Y$_2$GaTe (R$\bar{3}$m, rhombohedral), (10$\bar{1}$0) surface plane, 9.3-Å-thick slab | DFT (PBEsol) | surface energy 1.13 J/m^2
L12 VCo$_3$, point defect Rh$_{\mathrm{Co}}$, 1-in-24 replacement | DFT (PBEsol) | average DOS within approximately ±0.4 eV of the Fermi level 0.995 states/eV per atom
Lu$_2$TlF$_7$ (Cmmm, orthorhombic) | DFT (PBEsol) | B$_0$ 69 GPa
VMoGe$_4$ (Cmme, orthorhombic) | PET-OMat-S (machine-learned potential) | Hill shear modulus 110.6 GPa | E$_{VRH}$ 264.5 GPa | Poisson's ratio (Voigt–Reuss–Hill average) 0.196 | polycrystalline longitudinal sound velocity 6.049 km s⁻¹ | aggregate shear-wave velocity V$_S$ 3.721 km s⁻¹ | elastic-constant Debye temperature T$_D$ 494.0 K
Hf$_2$Pt$_9$Zn (P4/mmm, tetragonal), point defect Zr$_{\mathrm{Hf}}$, 1-in-8 replacement | DFT (r2SCAN) | a-axis length 3.984 angstrom | cell length c 11.83 angstrom | average distance from the dopant site to its 12 nearest neighbors 2.826 angstrom | change in average atomic volume 0.105 %
ScIn$_2$N$_3$ (P3m1, trigonal) | AM05 (remark: doubtful: it includes the strain energy of another functional's geometry) | heat of formation -0.63 eV atom⁻¹
SrCuPtGe$_2$ (I$\bar{4}$m2, tetragonal), point defect Si$_{\mathrm{Ge}}$, 1-in-10 replacement | optB88-vdW | average DOS within approximately ±0.4 eV of the Fermi level 0.455 states/eV per atom
barium disilicide (P6/mmm, hexagonal) | DFT (r2SCAN) | a-axis length 4.111 angstrom | cell length c 5.127 angstrom [measured: a = 4.39, c = 4.83 Å (diffraction)]
La$_4$YSn$_3$ (I4/mcm, tetragonal) | MACE-MPA-0 (machine-learned potential) (remark: without LO-TO splitting) | highest phonon wavenumber at q = 0 (without LO–TO splitting) 144 cm-1
α-osmium tetraphosphide (P2$_1$/c, monoclinic), point defect Li$_{\mathrm{i}}^{0}$, supercell size: 30 atoms, chemical potential limit: P-rich | DFT (r2SCAN) | ΔE$_f$ 1.29 eV
theta-Al2O3 (C2/m), (100) surface, 22.9 Å film | HSE06@PBE | calculated smallest direct gap 6.495 eV [measured: bulk Al2O3 (α, R-3c): band gap 8.8 eV (300 K)]
GeSi$_8$C (Cm, monoclinic), point defect Sn$_{\mathrm{Si}}$ (site 5 of 8), doped with 3.12% tin | HISS+SOC (remark: doubtful: the cell isn't fully relaxed) | calculated largest spacing between adjacent energy levels near the Fermi level 0.615 eV | calculated electronic gap between occupied and empty levels 0.615 eV
In$_2$Ga$_4$P$_3$As$_3$ (P$\bar{4}$m2, tetragonal), point defect H$_{\mathrm{i}}^{0}$, 24-site supercell | mBEEF | net spin magnetic moment per cell 1 μ_B | highest spin moment of any atom 0.228 μ_B
AsBr₅Cs₂ (I4mm), neutral Br vacancy (V_Br) (site 2 of 2), cell size N_atoms = 32 | DFT (PBEsol) | net spin magnetic moment per cell 1 μ_B | highest spin moment of any atom 0.500 μ_B
MnFe2Co, (11-20) film, about 7 Å thick, with Ni for the outermost Mn | DFT (PBEsol) (remark: doubtful) | average DOS within approximately ±0.2 eV of the Fermi level 1.258 states/eV per atom | degree of spin polarisation around E$_F$ -10.94 % | highest spin moment of any atom 2.713 μ_B
ZnCd$_5$Se$_3$TeS$_2$ (Pm, monoclinic) | DFT (r2SCAN) | hole effective mass (harmonic mean over directions) 0.327 m0